Simulation summary

potassium thallium selenide (KTlSe₂) [I4/mcm] by HSE06 => formation energy per atom -0.74 eV atom⁻¹
K2V3O8 [P1] by r2SCAN => formation energy per atom -2.53 eV atom⁻¹
LiLaAl2 [Cmcm] by r2SCAN => formation energy per atom -0.29 eV atom⁻¹
RbSiF₅ [Pna2₁] by PBE0 => formation energy per atom -3.29 eV atom⁻¹
Ti₃ZnC₂ MAX phase by r2SCAN => formation energy per atom -0.77 eV atom⁻¹
lutetium hafnium oxide (Lu₂Hf₂O₇) [P1] by HSE06 => formation energy per atom -3.64 eV atom⁻¹
Ag₂CO₃ [P3] by PBE+D3 => formation energy per atom -0.70 eV atom⁻¹; vs lab value: Ag2CO3 (P21/m): formation enthalpy = -505.8 kJ/mol (powder, 298 K, standard thermochemical value)
potassium niobium arsenide (KNbAs₂) [I4̄2d] by PBE => formation energy per atom -0.21 eV atom⁻¹
Ti-Co-In compound Ti₃Co₂In₃ [P6̄2m] by r2SCAN => formation energy per atom -0.28 eV atom⁻¹
Fe-Ni compound Fe₃Ni [R3̄m] by r2SCAN => formation energy per atom -0.05 eV atom⁻¹
LiGe2N3 [Cmc21] by r2SCAN => formation energy per atom -0.45 eV atom⁻¹
NiVO(AsO₄) [C2/c] by r²SCAN+U => formation energy per atom -1.75 eV atom⁻¹
cesium rubidium palladium iodide (Cs₃RbPdI₂) [R3̄m] by PBE => formation energy per atom -0.80 eV atom⁻¹
iron palladium selenide (FePd₂Se₂) [Ibam] by PBEsol => formation energy per atom -0.32 eV atom⁻¹
yttrium magnesium indium chloride (YMgInCl₆) [P312] by r²SCANh => formation energy per atom -2.06 eV atom⁻¹
CaCO₃ [R32] by PBE => formation energy per atom -2.25 eV atom⁻¹; vs lab value: CaCO3 (R-3c): formation enthalpy = -1206.9 kJ/mol (298 K)
S3O4Cl4 [P1] by r²SCAN+D3 => formation energy per atom -0.68 eV atom⁻¹
rubidium lutetium bromide (Rb₃Lu₂Br₉) [P3̄m1] by r²SCAN+rVV10 => formation energy per atom -2.05 eV atom⁻¹
barium copper scandium sulfide (BaCuScS₃) [Cmcm] by PBE => formation energy per atom -1.65 eV atom⁻¹
Y₅Rh₄C₈Cl₂ [Amm2] by PBE => formation energy per atom -0.60 eV atom⁻¹
La-Cu-Bi compound La₃Cu₃Bi₄ [I4̄3d] by r²SCAN+rVV10 => formation energy per atom -0.78 eV atom⁻¹
Ta-Pt-Sn compound Ta₅Pt₆Sn₆ [Cm] by PBE => formation energy per atom -0.44 eV atom⁻¹
K₃MoSbF₅ [P1̄] by r²SCAN+U => formation energy per atom -2.45 eV atom⁻¹
Nb2CuC [P63/mmc] by r2SCAN => formation energy per atom -0.24 eV atom⁻¹
silver niobium oxide (AgNbO₃) [Im3̄] by r2SCAN => formation energy per atom -2.07 eV atom⁻¹
iron vanadium oxide (FeV₂O₄) [Fddd] by PBE+U => formation energy per atom -2.25 eV atom⁻¹
cesium protactinium selenide (CsPaSe₃) [Pm3̄m] by r2SCAN => formation energy per atom -1.66 eV atom⁻¹
Sr-Cu compound SrCu₃ [R3̄m], no spin by r2SCAN => formation energy per atom -0.06 eV atom⁻¹
niobium cobalt boride (NbCoB₂) [Pnma] by r2SCAN => formation energy per atom -0.60 eV atom⁻¹
tungsten nickel phosphide (WNiP) [P6̄2m] by r2SCAN => formation energy per atom -0.35 eV atom⁻¹
Rh-Be-Al compound RhBeAl [Pnma] by r2SCAN => formation energy per atom -0.62 eV atom⁻¹
sodium iron cobalt arsenide (NaFeCoAs₂) [P2₁/m] by PBE => formation energy per atom -0.28 eV atom⁻¹